## BaZrS3 (barium zirconium sulfide) (space group Cmmm)
HSE06 results
volume: 25.4 Å^3/atom

## Heusler YAu2In
mBEEF results
volume: 20.7 Å^3/atom
experiment: volume 20.47 Å³/atom (diffraction)

## orthorhombic nickel monosilicide (space group Pnma), +2% axial strain in the [100] direction
LDA results
volume: 11.7 Å^3/atom
experiment: unstrained NiSi (Pnma): volume 12.10 Å³/atom (diffraction)

## GeSiO4 (space group Cmmm), at 16 GPa
PET-OMAD-S (machine-learned potential) results
volume: 8.2 Å^3/atom

## Hf3ZrSn2 (space group P-4m2)
SCAN+rVV10 results
volume: 21.7 Å^3/atom

## Ti2Nb2N3 (space group I4/mmm)
PET-OMat-S (machine-learned potential) results
volume: 11.5 Å^3/atom

## Pt2AgGa2 (space group P-3m1)
HISS results
volume: 17.1 Å^3/atom

## intermetallic La2NdYPd4 (space group Cm)
PBEsol results
volume: 23.4 Å^3/atom

## MgSnO2 (magnesium tin oxide) (space group I4mm), -0.5% equibiaxial strain in (100)
PET-OMat-S+D3(BJ) (machine-learned potential) results
volume: 16.9 Å^3/atom

## SiC (silicon carbide) (space group I2_12_12_1), -1% equibiaxial strain in (001)
Tersoff (force field) results
remark: doubtful: it relaxed to a cell whose proportions differ from the given one's by over 8%
volume: 11.1 Å^3/atom
experiment: unstrained SiC (R3m): volume 10.35 Å³/atom (diffraction)

## intermetallic AlPd2Cu (space group Fm-3m)
r2SCAN+rVV10 results
volume: 13.4 Å^3/atom

## Ge2BiSbTe5 (space group Cm)
rev-vdW-DF2 results
volume: 33.1 Å^3/atom